Relaxed structures from a DFT study of interstitial Pt in BP (F-43m)

They can include metastable forms and reference structures, such as a clean host or a free molecule. Learned potentials proposed many of the starting structures, and made any amorphous part.

A periodic cell (B27P27Pt, charge +3, net moment 1 μB), relaxed in HSE06:
55
Lattice="-6.8043 0 6.8043 0 6.8043 6.8043 -6.8043 6.8043 0" pbc="T T T"
B -2.249 2.232 0.017
B -0.049 2.203 2.198
B -4.593 6.736 2.184
B -2.278 4.522 2.266
P -3.411 3.391 3.386
P -5.677 5.644 3.385
P -7.958 7.932 3.386
B -4.897 8.687 4.284
B -2.279 2.265 4.521
B -4.539 4.52 4.522
B -6.805 6.799 4.489
B -2.266 6.759 4.549
B -0.038 4.537 4.551
B -8.947 4.678 4.566
P -5.67 3.395 5.648
P -10.211 7.938 5.646
P -3.414 5.645 5.655
P -7.866 5.737 5.71
P -5.711 7.903 5.732
P -7.961 10.196 5.656
B -4.554 2.247 6.77
B -6.792 4.525 6.791
B -2.264 4.539 6.781
B -9.083 6.812 6.787
B -4.516 6.788 6.796
B -0.015 6.786 6.775
B -6.825 9.091 6.799
B -4.574 11.352 6.819
P -10.218 10.195 7.838
P -7.93 3.417 7.931
P -10.19 5.665 7.922
P -5.688 5.69 7.909
P -12.489 7.916 7.884
P -7.923 7.915 7.911
P -3.418 7.939 7.935
P -5.675 10.189 7.935
P -7.949 12.467 7.91
B -4.562 4.573 8.983
B -2.259 6.816 9.033
B -9.047 9.035 8.979
B -6.803 11.347 9.032
B -6.811 6.795 9.073
B -4.544 9.066 9.072
P -7.947 5.658 10.19
P -10.215 7.742 10.157
P -5.68 7.932 10.189
P -12.648 10.216 10.156
P -7.841 10.192 10.206
P -10.218 12.585 10.194
Pt -10.317 10.083 10.546
B -4.563 6.818 11.346
B -6.795 9.044 11.35
P -7.948 7.926 12.453
P -12.482 12.465 12.452
P -10.01 10.403 12.724

A periodic cell (B27P27Pt, charge +2), relaxed in DD-RSH-CAM with forces of up to 0.22 eV/Å left:
55
Lattice="-6.8043 0 6.8043 0 6.8043 6.8043 -6.8043 6.8043 0" pbc="T T T"
B -2.248 2.237 0.033
B -4.547 4.545 0.049
B -2.241 0.041 2.22
B -4.536 2.278 2.288
B -6.793 4.545 2.283
B -2.276 4.539 2.287
B -4.546 6.791 2.28
P -3.407 3.409 3.41
P -5.671 5.672 3.411
P -7.925 7.953 3.441
B -4.539 4.538 4.546
B -4.548 0.068 4.591
B -6.797 2.254 4.556
B -2.277 2.287 4.557
B -8.921 4.556 4.637
B -0.064 4.561 4.588
B -6.791 6.81 4.555
B -2.266 6.799 4.559
B -4.562 8.945 4.603
P -5.676 3.405 5.66
P -7.897 5.718 5.735
P -3.411 5.673 5.666
P -5.687 7.916 5.734
P -10.205 7.962 5.693
P -7.959 10.214 5.699
B -4.564 2.236 6.765
B -6.82 4.525 6.8
B -2.265 4.558 6.787
B -9.083 6.818 6.837
B -4.525 6.8 6.817
B -6.813 9.084 6.836
B -6.799 13.589 6.811
P -10.174 10.142 7.782
P -7.96 3.414 7.935
P -5.731 5.716 7.903
P -12.467 7.919 7.928
P -3.415 7.952 7.947
P -7.934 12.46 7.941
P -10.209 5.676 7.959
P -7.936 7.937 7.961
P -5.677 10.209 7.961
B -4.684 4.392 8.655
B -6.839 2.246 9.001
B -6.809 6.805 9.111
B -9.078 9.068 9.085
P -7.958 5.674 10.217
P -10.209 7.882 10.209
P -5.666 7.952 10.214
P -7.876 10.201 10.21
P -12.742 10.074 10.332
Pt -10.627 10.716 10.334
P -9.999 12.799 10.402
P -7.932 7.926 12.481
P -12.459 12.462 12.481
P -10.187 10.205 12.629

A periodic cell (B27P27Pt, charge +1, net moment 1 μB), relaxed in DD-RSH-CAM with forces of up to 0.41 eV/Å left:
55
Lattice="-6.8043 0 6.8043 0 6.8043 6.8043 -6.8043 6.8043 0" pbc="T T T"
B -4.54 4.536 0.04
B -2.224 2.226 0.054
B -2.238 0.042 2.227
B -0.061 2.199 2.22
B -4.535 2.278 2.286
B -6.793 4.541 2.281
B -2.273 4.537 2.285
B -4.542 6.792 2.288
P -3.407 3.411 3.409
P -5.675 5.673 3.412
P -7.942 7.937 3.421
B -4.541 4.54 4.547
B -4.548 0.067 4.587
B -6.785 2.256 4.561
B -2.278 2.28 4.551
B -0.058 4.559 4.555
B -6.801 6.813 4.554
B -2.259 6.79 4.559
B -8.902 4.542 4.662
B -4.485 8.936 4.651
P -5.675 3.412 5.674
P -7.903 5.715 5.734
P -3.415 5.676 5.67
P -5.696 7.943 5.699
P -10.209 7.961 5.691
P -7.959 10.219 5.682
B -4.56 2.236 6.776
B -2.284 4.548 6.802
B -6.809 4.551 6.817
B -9.085 6.82 6.839
B -4.539 6.823 6.805
B -6.818 9.094 6.825
B -6.792 13.576 6.806
P -10.226 10.168 7.82
P -7.941 3.407 7.941
P -5.709 5.739 7.908
P -12.471 7.912 7.931
P -3.412 7.948 7.943
P -7.938 12.458 7.94
P -10.211 5.673 7.955
P -7.943 7.952 7.952
P -5.675 10.211 7.952
B -4.812 4.361 8.745
B -6.816 6.821 9.1
B -9.079 9.075 9.089
P -7.958 5.683 10.212
P -10.195 7.879 10.221
P -5.667 7.952 10.214
P -12.737 10.188 10.158
P -7.868 10.201 10.221
Pt -10.573 10.669 10.368
P -10.019 12.785 10.38
P -7.923 7.922 12.479
P -12.456 12.453 12.464
P -10.167 10.166 12.645

A periodic cell (B27P27Pt), relaxed in DD-RSH-CAM with forces of up to 0.32 eV/Å left:
55
Lattice="-6.8043 0 6.8043 0 6.8043 6.8043 -6.8043 6.8043 0" pbc="T T T"
B -2.139 4.344 2.239
B -6.797 4.544 2.267
B -9.053 6.789 2.271
B -4.834 7.082 2.417
Pt -3.205 6.029 2.943
P -3.364 3.314 3.39
P -5.761 5.708 3.425
P -7.913 7.924 3.385
B -6.779 2.265 4.517
B -9.059 4.525 4.536
B -4.505 4.533 4.534
B -9.043 9.032 4.545
B -6.822 6.806 4.575
B -4.568 9.119 4.626
B -6.744 11.265 4.579
B -2.147 6.724 4.671
P -5.636 3.397 5.639
P -3.358 5.64 5.732
P -7.911 5.656 5.65
P -10.184 7.912 5.65
P -5.667 7.919 5.697
P -7.922 10.168 5.684
B -9.031 6.779 6.741
B -9.045 2.247 6.798
B -6.766 4.522 6.791
B -4.51 6.788 6.818
B -11.311 9.065 6.779
B -9.047 11.31 6.829
B -4.566 11.28 6.755
B -6.809 9.036 6.852
P -10.046 5.45 7.641
P -12.491 7.948 7.846
P -7.859 3.34 7.897
P -5.642 5.652 7.927
P -3.374 7.922 7.929
P -10.194 10.203 7.921
P -5.661 10.191 7.948
P -7.922 12.47 7.923
P -7.958 7.893 7.967
B -13.573 9.046 9.048
B -6.758 6.781 9.078
B -4.515 9.043 9.068
B -9.071 9.113 9.068
B -11.322 11.325 9.079
P -7.763 5.589 10.234
P -5.645 7.923 10.193
P -10.322 8.187 10.2
P -12.456 10.185 10.205
P -7.918 10.207 10.194
P -10.187 12.459 10.196
B -11.324 13.587 11.335
P -7.913 7.946 12.45
P -10.19 10.194 12.476
P -12.461 12.456 12.463
B -6.804 6.794 13.577

A periodic cell (B27P27Pt, charge +3, net moment 1 μB), relaxed in DD-RSH-CAM with forces of up to 0.11 eV/Å left:
55
Lattice="-6.8043 0 6.8043 0 6.8043 6.8043 -6.8043 6.8043 0" pbc="T T T"
B -0.05 2.203 2.197
B -4.592 6.734 2.181
B -2.278 4.521 2.266
P -3.411 3.39 3.386
P -5.676 5.644 3.386
P -7.958 7.933 3.387
B -4.899 8.683 4.283
B -2.279 2.265 4.521
B -4.539 4.52 4.522
B -0.038 4.536 4.55
B -6.806 6.798 4.489
B -2.266 6.759 4.547
B -8.945 4.681 4.564
P -5.67 3.395 5.649
P -10.21 7.938 5.647
P -3.414 5.645 5.656
P -7.866 5.737 5.712
P -5.712 7.902 5.734
P -7.961 10.197 5.657
B -4.553 2.247 6.771
B -6.791 4.525 6.791
B -2.264 4.539 6.781
B -9.082 6.812 6.787
B -4.516 6.788 6.796
B -0.015 6.786 6.774
B -2.25 9.035 6.819
B -6.826 9.091 6.799
B -4.575 11.351 6.817
P -10.217 10.196 7.842
P -7.931 3.418 7.93
P -10.189 5.663 7.921
P -5.687 5.689 7.911
P -12.488 7.916 7.885
P -7.925 7.915 7.913
P -3.419 7.94 7.935
P -5.675 10.188 7.935
P -7.95 12.468 7.911
B -4.561 4.574 8.985
B -2.258 6.819 9.032
B -9.046 9.034 8.982
B -6.801 11.349 9.031
B -6.811 6.795 9.073
B -4.545 9.066 9.072
P -7.947 5.657 10.19
P -10.216 7.74 10.156
P -5.68 7.932 10.188
P -12.649 10.215 10.155
P -7.84 10.194 10.205
P -10.216 12.587 10.193
Pt -10.318 10.082 10.552
B -4.562 6.819 11.345
B -6.794 9.045 11.349
P -7.948 7.926 12.452
P -12.482 12.466 12.45
P -10.01 10.404 12.725

A periodic cell (B27P27Pt, charge +2), relaxed in HSE06 with forces of up to 0.16 eV/Å left:
55
Lattice="-6.8043 0 6.8043 0 6.8043 6.8043 -6.8043 6.8043 0" pbc="T T T"
B -2.25 2.246 0.033
B -4.55 4.548 0.049
B -6.801 6.799 0.019
B -2.249 0.039 2.236
B -4.539 2.274 2.29
B -6.798 4.544 2.285
B -2.275 4.539 2.29
B -4.547 6.795 2.284
P -3.408 3.407 3.411
P -5.672 5.67 3.412
P -7.936 7.943 3.439
B -4.539 4.538 4.545
B -4.553 0.068 4.604
B -6.8 2.255 4.556
B -2.281 2.283 4.559
B -8.952 4.551 4.623
B -0.067 4.553 4.604
B -6.798 6.801 4.556
B -2.26 6.797 4.557
B -4.561 8.951 4.615
P -5.676 3.404 5.661
P -7.909 5.697 5.728
P -3.407 5.673 5.665
P -5.692 7.908 5.733
P -10.208 7.959 5.698
P -7.958 10.208 5.703
B -4.561 2.239 6.768
B -6.819 4.525 6.799
B -2.243 4.561 6.773
B -9.082 6.809 6.836
B -4.524 6.81 6.808
B -6.809 9.08 6.84
P -10.138 10.132 7.75
P -7.956 3.415 7.943
P -5.732 5.721 7.879
P -12.467 7.934 7.945
P -3.413 7.953 7.949
P -7.935 12.467 7.948
P -10.211 5.674 7.964
P -7.931 7.928 7.96
P -5.675 10.211 7.965
B -4.539 4.5 8.569
B -6.836 2.26 9.031
B -6.8 6.797 9.109
B -9.07 9.066 9.082
P -7.95 5.667 10.22
P -10.206 7.883 10.212
P -5.667 7.947 10.219
P -7.885 10.201 10.213
Pt -10.689 10.703 10.281
P -12.766 10.032 10.396
P -10.029 12.777 10.401
P -7.934 7.93 12.484
P -12.47 12.468 12.495
P -10.203 10.204 12.613

A periodic cell (B27P27Pt), relaxed in HSE06:
55
Lattice="-6.8043 0 6.8043 0 6.8043 6.8043 -6.8043 6.8043 0" pbc="T T T"
B -2.177 2.227 0.081
B -4.518 4.53 0.06
B -0.032 2.229 2.25
B -4.512 2.274 2.289
B -6.771 4.547 2.287
B -2.248 4.538 2.293
B -9.022 6.834 2.253
B -4.518 6.799 2.304
P -3.386 3.409 3.415
P -5.657 5.678 3.425
P -7.924 7.936 3.411
B -4.523 0.038 4.558
B -6.766 2.267 4.564
B -8.933 4.548 4.616
B -4.517 4.543 4.556
B -0.046 4.571 4.561
B -6.805 6.808 4.561
B -2.215 6.776 4.571
B -9.058 9.078 4.553
B -4.326 8.793 4.813
P -5.656 3.419 5.684
P -7.924 5.695 5.704
P -3.392 5.683 5.682
P -5.701 7.935 5.695
P -10.196 7.953 5.683
P -7.931 10.219 5.676
B -6.798 4.558 6.819
B -13.55 6.786 6.819
B -9.07 6.821 6.834
B -4.538 6.84 6.805
B -11.33 9.076 6.806
B -6.801 9.093 6.828
B -9.048 11.355 6.802
P -7.913 3.4 7.949
P -5.696 5.754 7.886
P -3.378 7.941 7.947
P -10.198 10.226 7.867
P -7.907 12.475 7.94
P -10.192 5.678 7.964
P -12.442 7.941 7.956
P -7.936 7.96 7.951
P -5.658 10.21 7.961
B -4.592 4.659 8.883
B -6.803 6.832 9.092
B -9.058 9.086 9.104
P -12.775 10.385 10.007
P -7.936 5.691 10.223
P -10.146 7.843 10.25
P -5.655 7.955 10.216
P -7.858 10.213 10.226
P -10.179 12.642 10.178
Pt -10.672 10.421 10.506
P -7.889 7.926 12.493
P -12.432 12.449 12.465
P -10.131 10.138 12.694

A periodic cell (B27P27Pt, charge +2), relaxed in DD-RSH-CAM with forces of up to 0.20 eV/Å left:
55
Lattice="-6.8043 0 6.8043 0 6.8043 6.8043 -6.8043 6.8043 0" pbc="T T T"
B -2.246 2.24 0.036
B -6.798 6.792 0.015
B -4.548 4.545 0.051
B -2.248 0.039 2.222
B -4.538 2.278 2.289
B -6.796 4.544 2.286
B -2.277 4.538 2.288
B -4.547 6.793 2.284
P -3.407 3.408 3.412
P -5.673 5.671 3.414
P -7.935 7.945 3.442
B -4.54 4.538 4.545
B -4.555 0.068 4.599
B -6.8 2.256 4.557
B -2.281 2.284 4.56
B -8.947 4.551 4.631
B -0.065 4.557 4.597
B -6.799 6.803 4.556
B -2.26 6.799 4.558
B -4.558 8.949 4.619
P -5.676 3.404 5.66
P -7.907 5.702 5.732
P -3.409 5.673 5.662
P -5.694 7.91 5.733
P -10.209 7.959 5.697
P -7.957 10.21 5.699
B -4.562 2.24 6.768
B -6.817 4.523 6.801
B -2.247 4.562 6.773
B -9.082 6.814 6.837
B -4.525 6.809 6.808
B -6.813 9.08 6.837
P -10.145 10.136 7.76
P -7.958 3.416 7.94
P -5.731 5.725 7.886
P -12.465 7.927 7.939
P -3.417 7.954 7.946
P -7.933 12.462 7.944
P -10.209 5.676 7.961
P -7.931 7.93 7.962
P -5.678 10.208 7.962
B -4.563 4.491 8.59
B -6.839 2.252 9.016
B -6.802 6.799 9.114
B -9.072 9.066 9.085
P -7.955 5.667 10.218
P -10.207 7.883 10.212
P -5.667 7.953 10.216
P -7.885 10.202 10.212
Pt -10.68 10.704 10.295
P -12.769 10.035 10.38
P -10.019 12.79 10.399
P -7.931 7.928 12.484
P -12.463 12.463 12.491
P -10.196 10.198 12.623

A periodic cell (B27P27Pt), relaxed in DD-RSH-CAM with forces of up to 0.20 eV/Å left:
55
Lattice="-6.8043 0 6.8043 0 6.8043 6.8043 -6.8043 6.8043 0" pbc="T T T"
B -2.174 2.222 0.084
B -4.515 4.526 0.056
B -0.029 2.229 2.249
B -4.512 2.273 2.289
B -6.774 4.543 2.291
B -2.25 4.537 2.291
B -9.02 6.833 2.252
B -4.517 6.801 2.305
P -3.385 3.409 3.416
P -5.659 5.679 3.423
P -7.925 7.937 3.409
B -4.523 0.035 4.557
B -6.766 2.265 4.565
B -8.926 4.529 4.638
B -4.518 4.545 4.556
B -0.045 4.573 4.562
B -6.804 6.811 4.56
B -2.217 6.777 4.569
B -9.057 9.078 4.555
B -4.332 8.8 4.803
P -5.655 3.417 5.682
P -7.924 5.7 5.704
P -3.393 5.686 5.682
P -5.7 7.939 5.693
P -10.197 7.953 5.682
P -7.932 10.225 5.676
B -6.797 4.559 6.816
B -13.551 6.785 6.82
B -9.073 6.82 6.836
B -4.542 6.841 6.806
B -11.328 9.079 6.809
B -6.802 9.097 6.826
B -9.05 11.357 6.803
P -7.909 3.401 7.949
P -5.698 5.752 7.889
P -3.378 7.94 7.946
P -7.933 7.958 7.947
P -10.195 10.229 7.871
P -7.906 12.471 7.94
P -10.197 5.677 7.963
P -12.441 7.94 7.953
P -5.657 10.21 7.96
B -4.586 4.668 8.886
B -6.804 6.833 9.094
B -9.057 9.082 9.101
P -12.778 10.391 10.003
P -7.937 5.689 10.221
P -10.147 7.848 10.248
P -5.655 7.954 10.218
P -7.864 10.207 10.229
P -10.189 12.644 10.166
Pt -10.668 10.428 10.512
P -7.89 7.923 12.492
P -12.431 12.449 12.467
P -10.122 10.134 12.695

A periodic cell (B27P27Pt, charge +1, net moment 1 μB), relaxed in r2SCAN with forces of up to 0.18 eV/Å left:
55
Lattice="-6.8043 0 6.8043 0 6.8043 6.8043 -6.8043 6.8043 0" pbc="T T T"
B -2.162 4.35 2.25
B -6.801 4.559 2.26
B -9.061 6.81 2.271
B -4.893 7.081 2.471
Pt -3.245 6.049 2.858
P -3.389 3.326 3.404
P -5.786 5.704 3.446
P -7.935 7.946 3.4
B -6.778 2.279 4.525
B -9.059 4.54 4.528
B -4.518 4.55 4.546
B -11.329 6.802 4.531
B -6.837 6.829 4.576
B -9.054 9.057 4.558
B -4.585 9.114 4.584
B -6.772 11.31 4.572
B -2.227 6.835 4.652
P -7.912 5.673 5.643
P -5.64 3.407 5.657
P -3.391 5.678 5.729
P -10.196 7.925 5.659
P -5.68 7.939 5.694
P -7.933 10.199 5.685
B -9.027 6.793 6.735
B -4.569 11.29 6.742
B -9.054 2.259 6.794
B -6.775 4.542 6.79
B -13.592 6.805 6.802
B -4.531 6.814 6.823
B -11.312 9.081 6.801
B -6.81 9.069 6.841
B -9.056 11.345 6.821
P -10.011 5.421 7.6
P -7.873 3.362 7.895
P -5.653 5.671 7.93
P -3.386 7.94 7.932
P -12.501 7.997 7.894
P -10.197 10.226 7.933
P -5.662 10.211 7.946
P -7.93 12.489 7.932
P -7.947 7.917 7.954
B -6.799 2.277 9.068
B -6.764 6.808 9.07
B -9.044 9.134 9.066
B -4.526 9.059 9.068
B -11.33 11.35 9.079
P -7.799 5.638 10.213
P -5.651 7.939 10.197
P -12.475 10.219 10.201
P -7.906 10.23 10.195
P -10.194 12.479 10.199
P -10.167 8.171 10.297
P -7.893 7.956 12.48
P -10.193 10.194 12.453
P -12.466 12.477 12.462
